First-principles data

Calculations on BaSiF [No. 166] with rev-vdW-DF2 (remark: doubtful: it includes the strain energy of another functional's geometry) yield a formation energy of -2.11 eV atom⁻¹.
Calculations on Sr$_{2}$LaRu$_{3}$O$_{9}$ (strontium lanthanum ruthenium oxide) [No. 164] with DFT (PBEsol) yield a calculated energy gap of 0.00 eV.
When unstrained MgMoN2 (P63/mmc) is measured, a = 2.924 Å (powder XRD). With DFT (PBEsol), we obtain for MgMoN2 [P63/mmc] (+2% biaxial strain in the (0001) plane) a unit cell dimension a of 2.955 Å, a c of 10.44 Å, a calculated density of 6.240 g cm⁻³, a mean NN distance of 2.137 Å, a minimum first-shell coordination distance d$_{min}$ of N of 2.127 Å and a maximum distance from N to its first-shell neighbors of 2.169 Å.
Calculations on Ca$_{2}$MgS$_{3}$ (calcium magnesium sulfide) [No. 164] with PET-MAD-S 1.6 (machine-learned potential) yield an elastic stiffness c44 of 47.33 GPa, a Hill-averaged Poisson ratio of 0.239, a longitudinal wave velocity of the polycrystalline aggregate of 6.834 km/s, a transverse wave speed c$_{T}$ in a polycrystalline solid of 4.004 km/s and a Θ$_{D}$ (elastic) of 477.4 K.
Calculations on Mg2Sc2Cd3Zn [P-4m2] with HSE12s yield a volume per atom of 20.6 Å^3/atom.
With MS1, we obtain for Ba$_{4}$SbTe$_{2}$Cl [No. 139] a hole conductivity effective mass (directional harmonic mean) of 0.436 m0.
With optB88-vdW, we obtain for Y2AuPd [Fm-3m] (on the lattice of Y2RhPd) a D(E) averaged from about 0.2 eV below to about 0.2 eV above E$_{F}$ of 0.705 states/eV per atom and an avg. Fermi velocity v$_{F}$ of 5.207 10⁵ m/s.
With DFT (PBEsol), we obtain for Mg$_{4}$SnSe$_{2}$Te$_{3}$ [No. 160] a volume per atom of 24.7 Å^3/atom.